Calculated properties

crystal  space group  system  method  remark  result
orthorhombic Cs2Te3  Cmc21  -  HSE06 hybrid DFT  -  theoretical band gap 1.20 eV
Cu2ZnGeTeSe3  Cm  -  HSE06 hybrid DFT  -  theoretical E_g (direct) 0.66 eV
orthorhombic Lu2SrO4  Pnma  -  an estimate of Ce³⁺'s light (PBEsol ΔSCF and a learned potential's force constants, scaled to measurement)  -  estimated Ce³⁺ 5d–4f photoluminescence (PL) energy 2.42 eV
monoclinic Nb2Ti3C4(201) slab  C2/m  -  r2SCAN meta-GGA  -  γ_surf 2.55 J/m^2
Nb8Rh  I4/mmm  (211) surface  r2SCAN meta-GGA  -  electron work function 3.94 eV
triclinic K2Cd(SeO4)2·2H2O  P-1  -  G0W0 with spin-orbit coupling  -  theoretical band gap 6.63 eV
monoclinic Nb8YGd7O32  C2  -  r2SCAN meta-GGA  -  density ρ 6.69 g/cm^3; energy relative to the most stable decomposition products 0 meV per atom; E_coh 7.06 eV/atom
orthorhombic NiTbSi2  Cmcm  -  r2SCAN meta-GGA  4f moments left out  total magnetic moment per atom 0.00 μB/atom
trigonal Cr5Si  P-3m1  -  GGA-PBEsol  -  G-modulus 120 GPa; Young's modulus 314 GPa
hexagonal Ru3W(0001) slab  P63/mmc  -  r2SCAN meta-GGA  -  E_ads of H2O (r2SCAN) -0.59 eV
tetragonal MnPrGe  P4/nmm  -  r2SCAN meta-GGA  -  atomic volume 22.1 Å³ per atom
CdPuO4  Cmmm  -  r2SCAN meta-GGA  -  atomic volume 14.0 Å³ per atom
cubic ordered AlSb0.25As0.75  P-43m  -  GGA-PBEsol  -  ΔH_f -0.33 eV/atom
orthorhombic W2Nb2Ta  Cmcm  -  GGA-PBEsol  -  G-modulus 68 GPa; Young's modulus 186 GPa
Cr2Ru  Fd-3m  (331) surface  r2SCAN meta-GGA  -  γ_surf 2.64 J/m^2
trigonal ZnFe2  P-3m1  -  r2SCAN meta-GGA  -  ΔH_f 0.03 eV/atom
orthorhombic InZn2PN4  Pmn21  -  HSE06 with spin-orbit coupling  -  HSE06 direct–fundamental gap difference including SOC 0.02 eV; E_g(HSE06) − E_g(HSE06+SOC) 0.00 eV
tetragonal Rh3ScP  I4mm  -  r2SCAN meta-GGA  -  ΔH_f -0.88 eV/atom
orthorhombic SnMgN2  -  -  r2SCAN meta-GGA  -  total magnetic moment per atom 0.00 μB/atom
orthorhombic NiMo2WB3  Cmcm  -  r2SCAN meta-GGA  -  K_0 329 GPa
wurtzite-stannite CdCu2SiS4  -  N interstitial  the study of a defect (r2SCAN, against HSE06's band edges)  -  E_form (mid-gap Fermi level, growth conditions favoring the defect) 3.08 eV; interstitial E_f at E_F = E_g/2 (elemental chemical potential) 1.93 eV
telluronevskite (Bi3TeSe2)  -  -  r2SCAN+rVV10  -  atomic volume 31.7 Å³ per atom
Pt3Ga  P4/mbm  (101) surface  r2SCAN meta-GGA  -  E_ads of CO (r2SCAN) -1.99 eV
Nb4Rh  R-3m  interstitial He  r2SCAN meta-GGA  in a cell of 20 atoms  binding energy of an extra helium atom to the host lattice -3.75 eV; effective volume of one added helium atom 7.4 Å³
rhombohedral Al7Ag2Ca3  R-3m  -  RPBE  -  energy of adsorption of NH2 (GGA-RPBE) -0.88 eV
hexagonal Co4FeTh(20-21) slab  P-6m2  -  r2SCAN meta-GGA  -  γ_surf 1.99 J/m^2
tetragonal Nb5Sr2O9  P4/mmm  -  GGA-PBEsol  -  density ρ 6.37 g/cm^3; energy relative to the most stable decomposition products 41 meV per atom; Fermi-level density of states 0.17 per eV per atom
tetragonal CuRhZr4(110) slab  P4/mmm  -  r2SCAN meta-GGA  -  hydrogen adsorption energy calculated with the r²SCAN functional -1.001 eV
AgCu2SbSe4  I-4  (213) surface  r2SCAN+rVV10  -  γ_surf 0.46 J/m^2
orthorhombic CuZrSi  Pnma  -  r2SCAN meta-GGA  -  ΔH_f -0.71 eV/atom
orthorhombic GaPdLa  Pnma  neutral Ga-site vacancy  r2SCAN meta-GGA  -  change in total supercell magnetisation on introducing a vacancy 0.00 μ_B
orthorhombic ZnSc6Te2  Pnma  -  r2SCAN+rVV10  -  atomic volume 23.0 Å³ per atom